Simulation summary

tetragonal rubidium azide in P4/mmm was studied in PET-OMAD-S (machine-learned potential), where its C44 equals 0.81 GPa and its Poisson's ratio ν_H in the Hill approximation equals 0.390. monoclinic PZT 60/40 in Cm (+2% strain applied along the [100] axis) was studied in DFT (PBEsol), where its strain energy equals 1.192 meV/atom and its tension-positive uniaxial stress equals 1.233 GPa. Within DFT (PBEsol), tetragonal RuCr2Pd in P4/mmm is found to have an average volume per atom of 13.4 Å³/atom. trigonal ordered Ga0.75Al0.25Sb in P3m1 was studied in PET-OMAD-S (machine-learned potential) (remark: without LO-TO splitting), where its highest optical phonon frequency at Γ equals 313 cm^-1. Within DFT (PBEsol), ScIn2GaO6 in R3 is found to have a hole effective mass m_h* harmonically averaged over directions of 1.996 mₑ, a G_VRH of 71.59 GPa, a Young's modulus E in the Hill approximation of 190.2 GPa, a C11 of 311.3 GPa and a C12 of 162.4 GPa. Within DFT (r2SCAN), Ca4HfN4 in P-1 (+2% biaxial strain in the (100) plane) is found to have a hole effective mass m_h* harmonically averaged over directions of 2.293 mₑ, a strain energy of 6.744 meV/atom and an average in-plane stress (tensile positive) of 3.322 GPa. CuPt-ordered In2PAs in R3m was studied in DFT-LDA, where its G_VRH equals 30.54 GPa, its Young's modulus E in the Hill approximation equals 79.05 GPa, its C11 equals 111.4 GPa, its C12 equals 44.17 GPa, its C13 equals 36.51 GPa and its C33 equals 118.7 GPa. Na3AuBr4 in I4/mmm was studied in DFT (PBE), where its average volume per atom equals 26.7 Å³/atom. Within DFT-LDA, violarite (FeNi2S4) in Fd-3m is found to have an average DOS within approximately ±0.4 eV of the Fermi level of 0.517 states/eV per atom. Mg5S2Se2Te in I4mm was studied in DFT (PBE) (remark: doubtful: it includes the strain energy of another functional's geometry), where its ΔH_f equals -1.21 eV/atom. Within DFT (PBE), SnSiGe2 in Cm is found to have an average volume per atom of 25.6 Å³/atom. cubic Co4TiAl3 in Im-3m was studied in DFT-LDA (remark: doubtful), where its bulk modulus B_0 equals 212 GPa. tetragonal KLaSn2O6 in P4/mmm was studied in DFT (PBE), where its average electron effective mass equals 0.19 mₑ. NiAs-type nickel(II) telluride in P63/mmc (under biaxial strain of -1% in the (0001) plane) was studied in DFT (PBEsol), where its strain along the (0001) plane normal equals 0.979 %. tetragonal Li2PbTiO4 in I-4m2 (pressure: 4 GPa) was studied in DFT (PBEsol) (remark: doubtful: the gap is so narrow that the bands may be crossed or inverted), where its theoretical minimum direct band gap equals 1.276 eV. tetragonal LiMnAs in P4/nmm (+1% strain applied along the [110] axis) was studied in DFT (PBEsol), where its mean lateral strain ε_lat equals -0.148 %. Within SevenNet-0 (machine-learned potential), monoclinic ScCu2InO4 in P2/m (under biaxial strain of +0.5% in the (001) plane) is found to have a strain energy of 0.404 meV/atom and an average in-plane stress (tensile positive) of 0.945 GPa. rhombohedral ordered Ta0.75Nb0.25Co2 in R3m (without spin polarization) was studied in DFT (PBE), where its a equals 4.750 Å, its length of lattice vector c equals 23.27 Å, its crystal density equals 12.13 g/cm3 and its nearest-neighbor distance averaged over all atoms equals 2.501 Å. CsCl-type AgGd was studied in DFT (PBE), where its theoretical band-gap energy equals 0.00 eV. Ta2NbVO10 in Pm was studied in DFT (PBEsol), where its theoretical band-gap energy equals 1.51 eV. hexagonal HfMn6Ge6 in P6/mmm was studied in DFT (PBE) (remark: doubtful: it includes the strain energy of another functional's geometry), where its ΔH_f equals -0.26 eV/atom. Within WC, chalcopyrite cadmium silicon arsenide (under biaxial strain of +3% in the (001) plane) is found to have an average volume per atom of 24.2 Å³/atom. Within DFT (PBE), Ba2Mn2Sb2O in P63/mmc (-1.5% uniaxial strain along [0001]) is found to have a mean lateral strain ε_lat of 0.325 %. Within revTPSS, orthorhombic K2TaBiO6 in Amm2 is found to have an average DOS within approximately ±0.2 eV of the Fermi level of 0.224 states/eV per atom. As measured, CO2 (solid, Pa-3) has a refractive index of 1.41 (at 589 nm). Within r2SCAN+D3(BJ)-ATM, CO2 in I-42d is found to have a lowest Γ-point phonon frequency excluding acoustic modes (imaginary reported as negative) of 360.5 cm^-1, a relative permittivity ε_r (electronic contribution, averaged over directions) of 3.090, a zero-frequency electronic refractive index (directional average) of 1.758 and a double refraction (n_e − n_o) of -0.006. Within GFN1-xTB (tight binding), orthorhombic HfSi2N4 in Imma (remark: doubtful) is found to have an average electron effective mass of 1.22 mₑ. Within revPBE, tetragonal TiVO4 in I41md is found to have a magnetic moment of 0.17 Bohr magnetons per atom. In2GeSiO7 in Cm (-1% biaxial strain in the (001) plane) was studied in HSE06@PBE, where its theoretical band-gap energy equals 4.30 eV. monoclinic ordered Sn0.25Si0.75O2 in C2 was studied in DFT (PBEsol), where its average volume per atom equals 15.4 Å³/atom. orthorhombic ordered ZrSe0.5S0.5 in Imm2 was studied in PET-MAD-S 1.6 (machine-learned potential), where its lowest Γ-point phonon frequency excluding acoustic modes (imaginary reported as negative) equals 144.4 cm^-1. Within DFT (PBE), tetragonal PbPt2S2Te in P-4m2 (under biaxial strain of +1.6% in the (100) plane) is found to have a length of lattice vector c of 23.36 Å, a crystal density of 8.487 g/cm3, a nearest-neighbor distance averaged over all atoms of 2.487 Å, a minimum first-shell distance around Te of 2.575 Å, a largest Te–ligand distance in the first coordination shell of 2.579 Å and a strain along the (100) plane normal of -0.717 %. In experiments on unstrained Ti (P63/mmc), the volume is 17.66 Å³/atom (diffraction). hexagonal close-packed titanium (+1.5% strain applied along the [0001] axis) was studied in DFT (PBE), where its average volume per atom equals 17.5 Å³/atom.